formula & space group & system & experiment & theory & remark & highest zone-center phonon frequency [cm-1] \\
\hline
cesium cyanide & Pmmn & - & - & PBEsol & without LO-TO splitting & 2107 \\
V5Au7 & C2/m & - & - & PET-OMat-S (machine-learned potential) & without LO-TO splitting & 260 \\
CuCd2AlTe4 & I-42m & - & - & MACE-MPA-0+D3(BJ) (machine-learned potential) & without LO-TO splitting & 284 \\
Ta3Zr2CN4 & P3m1 & - & - & PET-OMat-S (machine-learned potential) & without LO-TO splitting & 599 \\
C12H12S4 & P2_1/c & at a pressure of 8 GPa & - & rVV10 & doubtful: the cell isn't fully relaxed; without LO-TO splitting & 3082 \\
Mg2Cu3SbO6 & R-3c & - & - & MACE-MPA-0+D3(BJ) (machine-learned potential) & without LO-TO splitting & 685 \\
CrCoF6 & R-3 & - & - & PBEsol & without LO-TO splitting & 541 \\
Ca2Hf2ZrO8 & C2/m & - & - & MACE-MPA-0 (machine-learned potential) & without LO-TO splitting & 626 \\
Au2Pb & Fd-3m & - & - & r2SCAN & without LO-TO splitting & 174 \\
RhCo2Ir2Al5 & P4/mmm & - & - & MACE-MPA-0 (machine-learned potential) & without LO-TO splitting & 384 \\
HfC12 & Fm-3m & - & - & PET-OMAD-S (machine-learned potential) & without LO-TO splitting & 1001 \\
CFN & Pmmn & - & - & r2SCAN+D3(BJ) & without LO-TO splitting & 2371 \\
Co2PtNi9 & P4/mmm & - & - & MACE-MPA-0 (machine-learned potential) & without LO-TO splitting & 257 \\
LiZrRhGe & F-43m & - & - & PBEsol & without LO-TO splitting & 406 \\
ordered Si0.5Sn0.5 & P6_3mc & (0001) in-plane biaxial strain of +3% & - & PBEsol & without LO-TO splitting & 330 \\
ThBi & R-3m & - & - & PBEsol & without LO-TO splitting & 135 \\
ordered Zr0.5Ti0.5O2 & I4_1md & at a pressure of 3 GPa & Zr0.5Ti0.5O2 (zirconium titanate, Zr/Ti disordered, Pbcn) at ambient pressure: highest zone-centre phonon = 790 cm⁻¹ (powder, Raman spectroscopy) & PBEsol & without LO-TO splitting & 803 \\
MoNbV2C3 & R3m & - & - & MACE-MPA-0 (machine-learned potential) & without LO-TO splitting & 593 \\
K4Na2SbBi & P-6m2 & - & - & PET-MAD-S 1.6 (machine-learned potential) & without LO-TO splitting & 152 \\
hexalithium uranate & R-3m & (0001) in-plane biaxial strain of +2% & - & r2SCAN+D4 & without LO-TO splitting & 709 \\
Nb6V & R-3 & - & - & PET-OMAD-S (machine-learned potential) & without LO-TO splitting & 195 \\
TlInZn2Bi2 & Cm & - & - & PET-OMAD-S (machine-learned potential) & without LO-TO splitting & 156 \\
TaMoCo & P3m1 & - & - & MACE-MPA-0 (machine-learned potential) & without LO-TO splitting & 196 \\
PtPd2Au & P4/mmm & - & - & PBEsol & without LO-TO splitting & 204 \\